Computed values

| Compound | Symmetry | System | Functional | Result | lab value |
|---|---|---|---|---|---|
| FeTa5 | No. 123 | - | DFT (r2SCAN) | calculated energy band gap 0.00 eV | - |
| FePt3Co8 | P2/m | - | DFT (PBEsol) | volume per atom 11.8 Å³/atom | - |
| AlGa2N2P | No. 44 | - | DFT (PBEsol) | E_f -0.52 eV atom⁻¹ | - |
| Mg2Cu3SbO6 | R-3c | - | DFT (r2SCAN) | volume per atom 11.8 Å³/atom | - |
| MoO5Pb2 | No. 107 | - | MACE-MPA-0+D3(BJ) (machine-learned potential) | volume per atom 19.0 Å³/atom | MoO5Pb2 (C2/m): volume = 16.98 Å³/atom (diffraction) |
| CdMg2S4Zn | No. 1 | - | DFT (r2SCAN) | mh* (harmonic average over directions) 0.548 m0; energy relative to the ordered R3m structure -11.22 meV/atom | - |
| Sb3Sc3TeY | No. 71 | Immm-type order, 50% pairs of dissimilar atoms | PET-OMat-S (machine-learned potential) | polycrystalline shear wave velocity 2.418 km s⁻¹; Debye temperature (elastic) 268.0 K | - |
| InNb3Ru4 | No. 166 | - | DFT (PBEsol) | B0 234 GPa | - |
| LiNbO3-type MgO3Ti | - | ε_biax = +1% in the (0001) plane | PET-MAD-S 1.6 (machine-learned potential) | volume per atom 10.3 Å³/atom | unstrained MgO3Ti (R-3): volume = 10.25 Å³/atom (diffraction) |
| AsGa2In2P3 | No. 6 | - | PET-MAD-S 1.6 (machine-learned potential) | volume per atom 23.6 Å³/atom | - |
| Co3Fe8Ni3Pt2 | No. 38 | ε_biax = -1.6% in the (100) plane | PET-OMat-S (machine-learned potential) | strain energy per atom 5.697 meV/atom; ⟨σ∥⟩ (tension positive) -4.763 GPa | - |
| Fe2Co3Ge | P-3m1 | - | SevenNet-l3i5 (machine-learned potential) | C11 262.6 GPa; C12 135.7 GPa; C13 112.7 GPa; C33 305.9 GPa; C44 29.53 GPa | - |
| AgNi | No. 51 | ferromagnetic (010) planes stacked antiferromagnetically | TM | density of states N(E) averaged over approximately EF ± 0.4 eV 1.671 states/eV per atom; maximum local spin moment 0.001 Bohr magnetons | - |
| Au5Co2Si | No. 55 | - | hybrid DFT (HSE06) | net spin moment 0.44 μB per atom | - |
| Ir6TiV | No. 187 | under 20 GPa | HSEsol | density of states N(E) averaged over approximately EF ± 0.2 eV 0.309 states/eV per atom | - |
| LaO4Ta | No. 61 | - | DFT (r2SCAN) | calculated energy band gap 2.72 eV | - |
| AgCl4Cu2 | No. 111 | under 2 GPa | DFT (r2SCAN) | a-axis length 5.149 Å; unit-cell edge length c 5.753 Å; mass per unit volume 4.102 g/cc; mean nearest-neighbor separation 2.299 Å; min. Cl–1NN distance 2.264 Å; distance from Cl to its farthest first-shell neighbor 2.505 Å | - |
| KRhSe2 | R-3m | +2% uniaxial strain along [0001] | DFT (PBEsol) | electron effective mass 0.28 m0 | - |
| Ni4RhTa | No. 216 | +2% equibiaxial strain in (111), other strain components zero | DFT (r2SCAN) | mean nearest-neighbor separation 2.472 Å; min. Ta–1NN distance 2.752 Å; distance from Ta to its farthest first-shell neighbor 2.908 Å | - |
| Au3BiSe4 | No. 12 | - | hybrid DFT (HSE06) | density of states N(E) averaged over approximately EF ± 0.2 eV 0.150 states/eV per atom | - |
| SnTe | No. 62 | -0.5% uniaxial deformation along [010] | r2SCAN+rVV10 | a-axis length 12.25 Å; unit cell dimension b 4.404 Å; unit-cell edge length c 4.801 Å; mass per unit volume 6.319 g/cc; mean nearest-neighbor separation 2.954 Å; min. Te–1NN distance 2.954 Å | unstrained SnTe (cubic, Fm-3m): density = 6.445 g/cm³ (298 K) |
| montroydite (HgO) | No. 62 | - | r2SCAN+D3(BJ) | volume per atom 16.2 Å³/atom | volume = 16.07 Å³/atom (diffraction) |
| Br6CaNi | No. 148 | - | DFT (PBEsol) | volume per atom 26.2 Å³/atom | - |
| AlIn3N5Sc | No. 160 | - | DFT (PBEsol) | calculated minimum direct band gap 0.516 eV | - |
| Cr3Rh4 | I4/mmm | +3% biaxial strain in the (001) plane | DFT (PBEsol) | density of states N(E) averaged over approximately EF ± 0.2 eV 1.155 states/eV per atom; ⟨σ∥⟩ (tension positive) 11.01 GPa | - |
| S2Se2TaW | No. 164 | - | HSE06+D3(BJ) | E_f -0.94 eV atom⁻¹ | - |
| AlCV2 MAX phase | - | - | DFT (r2SCAN) | a-axis length 2.886 Å; unit-cell edge length c 13.12 Å; mass per unit volume 4.945 g/cc; mean nearest-neighbor separation 2.190 Å; min. V–1NN distance 2.013 Å; distance from V to its farthest first-shell neighbor 2.013 Å | a = 2.911, c = 13.101 Å (single crystal, single-crystal X-ray diffraction), density = 4.81 g/cm³ (polycrystal) |
| Au4Pd4Ge | I4/mmm | - | MACE-MPA-0 (machine-learned potential) | C44 35.17 GPa; VRH Poisson's ratio 0.402; polycrystalline P-wave velocity 3.407 km s⁻¹; polycrystalline shear wave velocity 1.377 km s⁻¹; Debye temperature (elastic) 181.7 K | - |
| Al7Ti3 | No. 12 | ε_biax = -3.6% in the (001) plane | DFT (r2SCAN) | volume per atom 14.9 Å³/atom | - |
| Cd4PbSe5 | No. 160 | - | DFT (PBEsol) | E_f -0.49 eV atom⁻¹ | - |
| β-CCuNS | No. 160 | ε_biax = -1% in the (10-10) plane | PET-OMat-S (machine-learned potential) | volume per atom 17.4 Å³/atom | unstrained CCuNS (Pbca): volume = 16.53 Å³/atom (diffraction) |
| 6H-BaRuO3 | P63/mmc | - | MGGAC | density of states N(E) averaged over approximately EF ± 0.4 eV 0.651 states/eV per atom | - |